First-principles data

Measurements on unstrained FeNi (P4/mmm) find a volume of 11.49 Å³/atom (diffraction). Calculations on L10 FeNi (-1.6% uniaxial strain along [001]) with DFT (PBEsol) yield a V/N of 10.7 Å³ per atom.
Calculations on cristobalite-type AsBO4 (space group I-4, No. 82) (+3% biaxial strain in the (110) plane) with DFT (r2SCAN) yield a computed lowest direct bandgap of 5.344 eV.
When O2Zr (Pca21) is measured, the volume is 11.28 Å³/atom (diffraction). Calculations on polar orthorhombic O2Zr with DFT (r2SCAN) yield a V/N of 11.4 Å³ per atom.
With DFT (r2SCAN), we obtain for FTaV (space group Cm, No. 8) a density of states within about 0.2 eV of the Fermi energy of 0.437 states/eV per atom and a mean Fermi velocity ⟨vF⟩ of 4.298 10⁵ m/s.